Simulation summary

V4Ru4Zn3Cu (I4mm) by SevenNet-0 (machine-learned potential) -> average volume per atom 13.2 A^3/atom
Sc4Pt2PdNi (R-3m), at 8 GPa by PET-OMAD-S (machine-learned potential) -> average volume per atom 15.9 A^3/atom
C9H6CrO3 (P21/m), at 1 GPa by rVV10 -> average volume per atom 10.1 A^3/atom; vs measured: C9H6CrO3 (P21/m) at ambient pressure: volume 11.10 Å³/atom (100 K, diffraction)
Cs2MnCl5Br (I4mm), ferromagnetic alignment by GGA-PBEsol -> average volume per atom 29.4 A^3/atom
Bi7SbTe12 (Pm) by r2SCAN+D3(BJ) -> average volume per atom 34.9 A^3/atom
BaTi2GaO6 (Cm) by r²SCAN -> average volume per atom 11.6 A^3/atom
GeBr3 (R-3) by CHGNet 0.3.0+D3(BJ) (machine-learned potential) (remark: doubtful: it relaxed to a cell whose proportions differ from the given one's by over 8%) -> average volume per atom 33.3 A^3/atom
Ti4CrFe3 (P4/mmm) by GGA-PBEsol -> average volume per atom 12.7 A^3/atom